Q: What does DFT-PBEsol give for Mn2CoFe (Fm-3m, cubic) (remark: doubtful)?
A: The net magnetic moment is 1.74 μB/atom.

Q: What does DFT (LDA) give for Ag5PS4Cl2 (Amm2, orthorhombic) (+1.6% biaxial strain in (010), no Poisson relaxation)?
A: The mean electron effective mass is 0.22 m_e.

Q: What does DFT-PBE give for cubic PZO?
A: The volume is 14.7 Å³/atom.
As measured, PbZrO3 (Pbam) has a volume of 14.27 Å³/atom (100 K, diffraction).

Q: What does PBE+D3(BJ) give for SnHfSSe3 (P3m1, trigonal) (remark: doubtful: the gap is so narrow that the bands may be inverted)?
A: The mean electron effective mass is 0.37 m_e.